formula  symmetry  system  method  remark  theoretical bandgap energy [eV]  lab value
thiourea (CH4N2S)  Pnma, no. 62  pressure: 1.5 GPa  HSE06+D3  -  4.40  -
UFeGa5  P4/mmm, no. 123  -  mBEEF  doubtful  0.00  band gap 0 eV (a metal, no gap)
Cd2Hg2SeTe3  Cm, no. 8  -  LDA  -  0.00  -
Li2PtH6  Fm-3m, no. 225  +2% strain applied along the [110] axis  HSE06  -  3.84  -
HfVS2Se2  P-3m1  -  HSE06  doubtful  0.37  -
Al6N3PAs2  P3m1, no. 156  -  SG4  -  0.00  -
PtOF3  C2/m, no. 12  at the lattice parameters of NiOF3  LDA  -  0.00  -
Zn7HgSe7Te  P3m1  -2% uniaxial strain along [0001]  MVS  -  1.70  -
Zr2IrNi3Si4  P-4m2, no. 115  -  HSE03  -  0.00  -
CdIn2SiO6  R3, no. 146  ε = +4.5% along [0001], all other strain components zero  GW (G0W0@r2SCAN)  -  2.49  -
tetragonal YNbO4  -  pressure: 8 GPa  AM05  -  3.76  YNbO4 (monoclinic fergusonite, C2/c) at ambient pressure: band gap 4.55 eV (powder, UV-vis diffuse reflectance)
HfTiW2Si4  Pmmm, no. 47  -  PBEsol+DMFT  -  0.00  -